Q: What does DFT (LDA) give for PdCu3Au3In5 (space group P3m1)?
A: The energy of formation is -0.07 eV/atom.

Q: What does DFT (r2SCAN) give for La3Li2Sn2 (space group Immm) (+2.4% biaxial strain in the (001) plane)?
A: The longest distance from Sn to its first shell of neighbours is 2.762 Å and the strain normal to the (001) plane is -1.856 %.

Q: What does HSE06+D3 give for trigonal MgAt<sub>2</sub> (space group P-3m1)?
A: The theoretical band gap is 3.24 eV.

Q: What does HSEsol give for monoclinic Co<sub>2</sub>Ag<sub>2</sub>Rh<sub>3</sub> (space group Cm) (remark: doubtful: the cell isn't fully relaxed)?
A: The density of states within about 0.2 eV of the Fermi level is 0.425 states/eV per atom, the spin polarisation near the Fermi level is -46.15 % and the largest spin moment on one atom is 2.295 μB.

Task: estimate the rev-vdW-DF2 result for AsOF (space group P21) (-0.5% biaxial strain in the (010) plane).
Answer: longest distance from F to its first shell of neighbours 1.826 Å and strain normal to the (010) plane 0.278 %

Task: estimate the PBEsol+U result for monoclinic Ag<sub>2</sub>ZnSiSe<sub>2</sub>Te<sub>2</sub> (space group C2).
Answer: hole mass (harmonic mean over directions) 0.154 m_e

Q: What does DFT (r2SCAN) give for orthorhombic NiZn<sub>2</sub>O<sub>4</sub> (space group Imma) (-2.25% (010) biaxial strain)?
A: The energy relative to the unstrained cell is 10.59 meV/atom and the mean in-plane stress, positive in tension is -7.176 GPa.

Task: estimate the HSE06+D3(BJ) result for C10H10Cl4N2Pt (space group C2/m) (at 6 GPa).
Answer: theoretical smallest direct gap 2.219 eV

Task: estimate the DFT (PBEsol) result for cubic CaTiIrGa (space group F-43m).
Answer: energy of formation -0.44 eV/atom

Q: What does hybrid DFT (HSE06) give for cubic Ag<sub>4</sub>PbBi (space group F-43m)?
A: The theoretical band gap is 0.00 eV.

Task: estimate the TPSS result for NiIn4 (space group Im-3m).
Answer: volume 22.9 Å³/atom

Measurements on YOCl (P4/nmm) find a volume of 16.75 Å³/atom (diffraction).
Task: estimate the GAM result for tetragonal YOCl.
Answer: volume 17.7 Å³/atom

Task: estimate the DFT (r2SCAN) result for orthorhombic YAlGeO<sub>5</sub> (space group Pbam) ((010) biaxial strain, ε<sub>∥</sub> = +4.5%, ε<sub>⊥</sub> = 0) (remark: doubtful).
Answer: hole mass (harmonic mean over directions) 3.908 m_e

Task: estimate the r2SCAN+D3(BJ) result for monoclinic Si<sub>2</sub>HCl<sub>5</sub> (space group P2<sub>1</sub>/c) (at 0.5 GPa).
Answer: longest distance from Cl to its first shell of neighbours 2.046 Å and change in volume -5.590 %

Task: estimate the PET-OMat-S (machine-learned potential) result for tetragonal Ti<sub>5</sub>MoSi<sub>2</sub> (space group P-4m2).
Answer: elastic constant C44 53.77 GPa, Poisson's ratio (Hill average) 0.309, longitudinal speed of sound in a polycrystal 6.485 km/s, transverse speed of sound in a polycrystal 3.408 km/s and elastic Debye temperature 457.0 K

Task: estimate the DFT (r2SCAN) result for tetragonal CrRh<sub>5</sub> (space group P4/mmm).
Answer: lattice constant a 2.669 Å, lattice constant c 11.27 Å, density 11.72 g/cm³, mean distance to the nearest neighbour 2.617 Å, shortest distance from Cr to its first shell of neighbours 2.565 Å and longest distance from Cr to its first shell of neighbours 2.669 Å

Task: estimate the SevenNet-0 (machine-learned potential) result for VAg3 (space group P63/mmc).
Answer: bulk modulus 105 GPa

When CuF2 (P21/c) is measured, the ordered moment is 0.75 μB (for Cu, at 1.9 K, by neutron diffraction, on a powder).
Task: estimate the r2SCAN+D3(BJ) result for orthorhombic CuF<sub>2</sub> (space group Cmce) (lattice fixed to that of AuF<sub>2</sub>).
Answer: largest spin moment on one atom 0.798 μB

Q: What does MACE-MPA-0 (machine-learned potential) give for monoclinic Al<sub>2</sub>SSe<sub>2</sub> (space group Cc) (uniaxial strain ∥ [001]: -0.5%)?
A: The volume is 24.7 Å³/atom.

Task: estimate the revTPSS result for tetragonal Mg<sub>2</sub>Y<sub>3</sub> (space group P4/mmm) (at 4.5 GPa).
Answer: reflectance at 589 nm 55.04 %, refractive index at 589 nm 2.832, extinction coefficient at 589 nm 3.242 and extinction coefficient at 193 nm 1.772

Task: estimate the DFT (PBEsol) result for trigonal HfNb<sub>3</sub>C<sub>2</sub>P<sub>2</sub> (space group P3m1).
Answer: energy of formation -0.99 eV/atom

Task: estimate the DFT (r2SCAN) result for tetragonal CuCd<sub>2</sub>ScTe<sub>4</sub> (space group I-42m).
Answer: elastic Debye temperature 159.6 K

Task: estimate the DFT (PBEsol) result for monoclinic Cs<sub>2</sub>PtIClBr<sub>2</sub> (space group Pm).
Answer: shear modulus (Hill average) 5.74 GPa, Young's modulus (Hill average) 14.32 GPa, Poisson's ratio (Hill average) 0.247, longitudinal speed of sound in a polycrystal 1.935 km/s and transverse speed of sound in a polycrystal 1.121 km/s

Q: What does hybrid DFT (HSE06) give for orthorhombic Al<sub>5</sub>P<sub>2</sub>AsSb<sub>2</sub> (space group Imm2) (at 3 GPa)?
A: The theoretical smallest direct gap is 1.506 eV.

Q: What does MACE-MPA-0 (machine-learned potential) give for MnCo2Zn3 (space group Cmmm) (-0.5% biaxial strain in the (001) plane)?
A: The volume is 12.7 Å³/atom.

Measurements on unstrained MgTe (P63mc) find a volume of 33.00 Å³/atom (diffraction).
Q: What does DFT (LDA) give for NiAs-type MgTe (space group P63/mmc) (-1% uniaxial strain along [1-100])?
A: The volume is 25.4 Å³/atom.

Task: estimate the DFT (r2SCAN) result for Pt5Cu (space group P-62m).
Answer: energy of formation 0.00 eV/atom

Task: estimate the DFT (PBEsol) result for tetragonal Ca<sub>2</sub>Rh (space group I4/mcm).
Answer: theoretical band gap 0.00 eV

Task: estimate the DFT (r2SCAN) result for rhombohedral FeCo<sub>2</sub>Ni<sub>2</sub> (space group R3m) (-0.75% (0001) biaxial strain).
Answer: net moment 1.54 μB/atom

Task: estimate the hybrid DFT (HSE06) result for monoclinic ZnWO<sub>4</sub> (space group P2/c) (uniaxial strain ∥ [001]: +2%).
Answer: longest distance from O to its first shell of neighbours 2.127 Å and mean transverse strain -0.694 %

Task: estimate the HSE06+D3(BJ) result for WVS2Se2 (space group P-3m1).
Answer: theoretical band gap 0.00 eV

Q: What does DFT (PBEsol) give for monoclinic Fe<sub>3</sub>CoNi<sub>2</sub> (space group C2/m)?
A: The bulk modulus is 192 GPa.